First-principles data

tetragonal ordered AlP0.5As0.5 [P-4m2], at the lattice parameters of Ga2PAs | DFT (LDA) | ⟨dNN⟩: 2.370 Å | mean distance between the aluminum site and the 4 closest atoms: 2.383 Å
MgPbO3 [R3c] | r2SCAN+rVV10 (remark: without LO-TO splitting) | highest optical phonon frequency at Γ: 592 cm^-1
tetragonal Sn [P4/nmm], ε = +2% along [001], all other strain components zero | DFT (LDA) | density of states N(E) averaged over approximately EF ± 0.4 eV: 0.564 states/eV per atom | ΔE vs. the undeformed cell: -2.137 meV/atom | axial stress under uniaxial loading (tensile positive): 2.508 GPa
tetragonal VMoO5 [P4/n], biaxially strained by +1.2% in the (001) plane | DFT-r2SCAN | magnetic moment per atom: 0.14 μ_B/atom
YSc6InN8 [Pmm2], +0.75% biaxial strain in the (001) plane | DFT-PBE | hole effective mass mh* harmonically averaged over directions: 0.399 m_e | ΔE vs. the undeformed cell: 1.656 meV/atom | mean in-plane stress σ∥ (positive = tensile): 3.079 GPa
trigonal ZrSiC2 [P3m1] | GW (G0W0 from PBE) | calculated energy gap: 1.57 eV
hexagonal TaNb2CN2 [P-6m2] | DFT-r2SCAN | ΔEf: -1.03 eV per atom
orthorhombic ordered WS1.5Te0.5 [Imm2] | PBE+D3(BJ) | hole effective mass mh* harmonically averaged over directions: 1.490 m_e
orthorhombic ordered Cd0.5Zn0.5Te [Pmm2] | DFT-PBEsol | electron effective mass m*: 0.06 m_e
C54 TiSi2 [Fddd], biaxially strained by +3.6% in the (001) plane | WC | calculated energy gap: 0.00 eV; vs lab value: unstrained TiSi2 (Fddd): band gap = 0 eV (a metal, no gap)
AlAsO4 [I-4] | r2SCAN+D3(BJ) | calculated energy gap: 5.17 eV
B3 HfN, biaxially strained by -2.4% in the (001) plane | DFT-PBEsol | mean atomic volume: 14.1 Å³/atom; vs lab value: unstrained HfN (Fm-3m): volume = 11.53 Å³/atom (diffraction)
orthorhombic VW3 [Cmmm], biaxially strained by +0.5% in the (001) plane | DFT-PBEsol | lattice parameter a: 3.127 Å | unit cell dimension b: 4.457 Å | lattice constant c: 8.679 Å | density: 16.54 g/cm3 | ⟨dNN⟩: 2.650 Å | shortest bond length from W to its first coordination sphere: 2.625 Å
rhombohedral ScKH2F2 [R3m] | DFT (LDA) (remark: doubtful: it includes the strain energy of another functional's geometry) | ΔEf: -2.08 eV per atom
InAlPAs [P3m1] | DFT-PBE | mean atomic volume: 24.9 Å³/atom
HfZrTi2Se8 [Pm] | DFT-PBEsol | ΔEf: -1.14 eV per atom
Sn3Ge5S4Se4, 2D sheet, strained +2% along both in-plane axes | LDA+SOC (remark: doubtful) | EA: 4.24 eV
monoclinic GeSi2O6 [C2], biaxially strained by +2% in the (001) plane | PET-MAD-S 1.6 (machine-learned potential) | ΔE vs. the undeformed cell: 2.641 meV/atom | mean in-plane stress σ∥ (positive = tensile): 1.597 GPa
monoclinic Ga5AlP5As [Cm], biaxially strained by -0.5% in the (001) plane | MACE-MPA-0 (machine-learned potential) | mean atomic volume: 21.1 Å³/atom
Li2NbOsO6 [R-3] | MACE-MPA-0 (machine-learned potential) | mean atomic volume: 10.8 Å³/atom
InGaAl2P4 [Cm] | DFT-r2SCAN (remark: doubtful) | electron effective mass m*: 0.35 m_e
trigonal GeTi2C2Sn [P3m1] | LAK (remark: doubtful: it includes the strain energy of another functional's geometry) | ΔEf: 0.23 eV per atom
orthorhombic Er6Ni2Ga [Immm] | DFT-PBE | ΔEf: -0.39 eV per atom
tetragonal YBa2NbO6 [P4/mmm] | DFT-PBEsol | lattice parameter a: 4.222 Å | lattice constant c: 8.412 Å | density: 6.117 g/cm3 | ⟨dNN⟩: 2.207 Å; vs lab value: YBa2NbO6 (Fm-3m): density = 6.11 g/cm³